Computed values

crystal & space group & system & observed & functional & unit-cell parameter a [Å] & cell length c [Å] & density [g/cm3] & mean nearest-neighbour (NN) spacing [Å] \\
\hline
delafossite CuScO2 & R-3m & at 6 GPa & CuScO2 (3-layer polytype, R-3m) at ambient pressure: a = 3.22, c = 17.1 Å (powder) & PBE & 3.165 & 17.60 & 4.585 & 1.990 \\